With TASK, we obtain for KAg3ZrSe4 (P-43m) (+1.6% uniaxial strain along [110], other dimensions held) a calculated lowest direct bandgap of 3.107 eV.

Calculations on Cs2RbKH4 (P4/mmm) with PBEsol yield a formation enthalpy of -0.18 eV/atom.

With HSE06, we obtain for Ca2RhPdGa (Imm2) a density of states within about 0.2 eV of the Fermi energy of 0.339 states/eV per atom, a GH of 30.19 GPa, a Young's modulus E in the Hill approximation of 79.06 GPa, a ν_VRH of 0.309, a longitudinal sound speed in the polycrystalline material of 4.411 km/s and a vt (polycrystal) of 2.318 km/s.

Calculations on Na3BaCa2P2Sb (Amm2) with PBEsol (remark: doubtful) yield an electron effective mass m* of 0.47 mₑ.

Calculations on GaAl5 (P-3m1) with r2SCAN yield an average volume per atom of 16.1 A^3/atom.

With MACE-MPA-0 (machine-learned potential), we obtain for Ba2AuN (R-3m) a formation enthalpy of -0.53 eV/atom.

With r2SCAN, we obtain for alpha-cristobalite silicon dioxide (P41212) (-1% (110) biaxial strain) an average volume per atom of 14.0 A^3/atom. When unstrained SiO2 (P41212) is measured, the volume is 14.36 Å³/atom (301 K, diffraction).

Calculations on InGa3Al3N7 (R3m) with PBEsol yield a lowest zone-center optical phonon frequency (negative if imaginary) of 59.60 1/cm.

Calculations on Cd2ZnSeTe2 (Cm) with PBEsol yield an average volume per atom of 29.9 A^3/atom.

With SCAN+rVV10, we obtain for CdHgS2 (Pmc21) an average volume per atom of 25.3 A^3/atom.

With SCAN+rVV10, we obtain for ZrTaNb2 (Fm-3m) a density of states within about 0.2 eV of the Fermi energy of 1.622 states/eV per atom and a Fermi-surface average of vF of 4.599 10⁵ m/s.

Calculations on Ni2MnCu (C2/c) with LDA (remark: not the ground state; doubtful: it includes the strain energy of another functional's geometry) yield an enthalpy of mixing ΔH_mix from the Pmmn end members NiCu and NiMn of 144.8 meV per atom.

Calculations on LuTlS2 (R-3m) (at the lattice parameters of LaTlS2) with HSE06 yield a calculated Eg of 2.14 eV.

With LAK, we obtain for FeSi (iron monosilicide) (Pm-3m) (-2% (111) biaxial strain) an average volume per atom of 10.1 A^3/atom.

With SCAN+rVV10, we obtain for 4H-tin(IV) sulfide ([1-100], [0001] shear strain component = +1.12%) a calculated Eg of 1.55 eV. As measured, unstrained SnS2 (4-layer polytype, P63mc) has a band gap of 2.22 eV (optical absorption).

Calculations on MnCo2Sn4 (R-3m) with PBEsol yield a lowest zone-center optical phonon frequency (negative if imaginary) of 96.19 1/cm.

With PET-OMat-S (machine-learned potential), we obtain for NaGaO2 (I-42d) (-3% biaxial strain in the (100) plane) an average volume per atom of 13.0 A^3/atom. Experimentally, unstrained NaGaO2 (Pna21) has a volume of 13.12 Å³/atom (diffraction).

Calculations on Na2CaMgAs2 (P-4m2) with HISS yield an electron effective mass m* of 0.17 mₑ.

With PBEsol, we obtain for Zr2FeGe (P21/m) a Debye temperature derived from elastic moduli of 344.6 K.

Calculations on V (Im-3m) (started as R-3m) with SCAN yield an average volume per atom of 13.2 A^3/atom. Experimentally, it has a volume of 13.82 Å³/atom (diffraction).

With optB88-vdW, we obtain for SnGeSiO6 (P312) (-3% (0001) biaxial strain) a strain energy per atom of 28.67 meV per atom and an average in-plane normal stress (+ tensile, − compressive) of -15.65 GPa.

Calculations on ScGaTe3 (Cmc21) with BEEF-vdW yield a formation enthalpy of -0.77 eV/atom.

With r2SCAN, we obtain for Cd2SnSiAsSb3 (P1) a mean bond length at the Si site for 4-fold coordination of 2.540 Å.

With OFR2, we obtain for MgMnNi4Au2N2 (I4/mmm) (remark: not the ground state) a magnetic moment per atom of 0.36 Bohr magnetons per atom.